First-principles data

Crystal  Space group  Theory  Remark  Cell volume per atom [Å³ per atom]  experimental value
BaNd2CuO5  P4/mbm  GGA-PBEsol  -  14.3  volume = 14.52 Å³/atom (diffraction)
alpha-BeH2  Ibam  MS2  -  7.7  volume = 8.09 Å³/atom (diffraction)
AlB2-type NbB2  P6/mmm  HSE06 hybrid DFT  -  9.1  -
Ba2YCu3O7  Pmmm  rVV10  -  13.8  volume = 13.25 Å³/atom (diffraction)
body-centered cubic sodium  -  HSEsol  -  37.1  volume = 37.71 Å³/atom (5 K, diffraction)
iron(II) aluminate spinel  -  PBE0  -  9.6  volume = 9.69 Å³/atom (diffraction)
hexagonal Tl (thallium metal)  P6$_3$/mmc  PBE+D3  -  29.6  volume = 28.04 Å³/atom (5 K, diffraction)
ZnSnSb2  I-42d  r2SCANh  -  31.3  -
tetragonal Na$_2$ZnGe$_2$Se$_6$  I4/mcm  optB88-vdW  -  26.3  volume = 25.62 Å³/atom (293 K, diffraction)
hexagonal La$_5$Ge$_3$  P6$_3$/mcm  BLYP  -  32.4  -
AlH3  R-3c  r2SCAN+D3  -  8.1  AlH3 (Pnnm): volume = 9.52 Å³/atom (293 K, diffraction)
Ni3Sn-type lanthanum trialuminide  P6$_3$/mmc  r2SCAN+rVV10  -  22.2  -
orthorhombic BiPS$_4$ (bismuth thiophosphate)  Ibca  revTPSS  -  24.2  volume = 24.13 Å³/atom (diffraction)
KEuGeS4  P21  HSEsol  -  25.5  volume = 25.33 Å³/atom (167 K, diffraction)
monoclinic cupric fluoride  P2$_1$/c  r2SCAN0  -  11.3  volume = 11.45 Å³/atom (diffraction)
hexagonal GdAgGe  P$\bar{6}$2m  HSE06 hybrid DFT  -  21.3  volume = 20.92 Å³/atom (diffraction)
rock-salt LaTe  Fm-3m  BEEF-vdW  -  34.7  volume = 32.91 Å³/atom (diffraction)
hexagonal vanadium diboride  -  vdW-DF2  -  8.1  volume = 7.93 Å³/atom (295 K, diffraction)
monoclinic BiVO$_2$(SeO$_3$)$_2$  P2$_1$/c  AM05  -  14.1  volume = 13.71 Å³/atom (293 K, diffraction)
3C-gallium(III) phosphide  -  PET-MAD (a learned potential that was trained on r2SCAN), at its own relaxed structure and not DFT's  -  20.2  volume = 20.24 Å³/atom (diffraction)
cubic MnPd  Pm$\bar{3}$m  HSE06 hybrid DFT  -  15.3  volume = 15.63 Å³/atom (diffraction)
cubic HoPt$_3$  Pm$\bar{3}$m  OFR2  -  16.7  volume = 16.71 Å³/atom (diffraction)
K3SmAs2S8  No. 15  GGA-PBEsol  -  27.4  volume = 27.49 Å³/atom (220 K, diffraction)
vacancy-ordered double perovskite rubidium hexabromotellurate  -  LAK  -  35.3  -
CsCl-type LuPd  Pm$\bar{3}$m  PBE+D3  -  19.6  volume = 20.04 Å³/atom (diffraction)
phenacite-type germanium(IV) nitride  -  LAK  -  12.7  -
lawsonite (CaAl$_2$Si$_2$O$_7$(OH)$_2$·H$_2$O)  Cmcm  BLYP  -  9.4  volume = 8.88 Å³/atom (295 K, diffraction)
monoclinic FePS$_3$ (iron phosphorus trisulfide)  C2/m  revPBE+D3  D3 may have made this false  18.4  volume = 19.73 Å³/atom (diffraction)
AlB2-type titanium diboride  P6/mmm  optB86b-vdW  -  8.5  volume = 8.55 Å³/atom (diffraction)
cubic Au$_2$HfAl  Fm$\bar{3}$m  DFT-LDA  -  17.1  -
FeSi-type rhenium monosilicide  -  B3LYP  -  14.0  volume = 13.61 Å³/atom (diffraction)
Cs2KMnF6  Fm-3m  HSE06 hybrid DFT  -  19.0  -